Calculated properties

Formula  Symmetry  Case  Functional  V/N [Å^3/atom]  experimental value
zinc-blende InP  F-43m  +0.75% biaxial strain in the (111) plane  Vashishta (force field)  25.5  unstrained InP (F-43m): volume 25.41 Å³/atom (diffraction)